We ran r2SCAN on Zn2CaPCl3 (Pm) (constrained to the CaZn2PBr3 lattice) (remark: without LO-TO splitting) and found that its highest-frequency Γ mode without LO–TO splitting is 386 cm⁻¹.

We ran PBEsol on lithium niobate-type magnesium metatitanate (-1% (10-10) biaxial strain) (remark: without LO-TO splitting) and found that its highest-frequency Γ mode without LO–TO splitting is 789 cm⁻¹. Experimentally, unstrained MgTiO3 (R-3) has a highest zone-centre phonon of 714 cm⁻¹ (powder, 293 K, Raman spectroscopy).

We ran PBEsol on Nb7Cr (Cmmm) (remark: without LO-TO splitting) and found that its highest-frequency Γ mode without LO–TO splitting is 241 cm⁻¹.

We ran PBEsol on zirconium germanate (ZrGeO4) (I41/amd) (+1% (001) biaxial strain) (remark: without LO-TO splitting) and found that its highest-frequency Γ mode without LO–TO splitting is 866 cm⁻¹. Measurements on unstrained ZrGeO4 (I41/a) find a highest zone-centre phonon of 802 cm⁻¹ (powder, Raman spectroscopy).